Computed values

compound & symmetry & method & result & observed \\
\hline
tantalum niobium nitride (TaNb$_{5}$N$_{6}$) & P-6m2 & PBEsol & elastic constant C33 671.3 GPa; elastic constant C44 215.5 GPa; Poisson's ratio (Hill average) 0.240; longitudinal speed of sound in a polycrystal 8.106 km/s; transverse speed of sound in a polycrystal 4.740 km/s; elastic Debye temperature 716.1 K & - \\
cubic BaPbO3 & Pm-3m & WC & volume 16 Å³/atom & BaPbO3 (C2/m): volume = 15.47 Å³/atom (diffraction) \\